Simulation summary

At the a thermal average over PBEsol's bands (fitted to HSE06's) level, K2MgH4 (I4/mmm, No. 139) (carriers: holes) shows a HSE06 hole conductivity mass m*_cond of 1.769 m0.

At the r2SCAN+rVV10 level, PdTh2Te6 (Pm) shows a magnetic moment of 0.00 Bohr magnetons per atom.

According to r2SCAN meta-GGA, IrSnAs (Pmn2_1, No. 31) has a density of 11.04 g cm⁻³, an atomisation energy per atom of 4.75 eV/atom and a D(E_F) of 0.163 per eV per atom.

According to r2SCAN meta-GGA, Rb2Au3 (P4_332, No. 212) has a volume per atom of 30.1 Å³ per atom. Measurements on Rb2Au3 (Immm) find a volume of 28.51 Å³/atom (diffraction).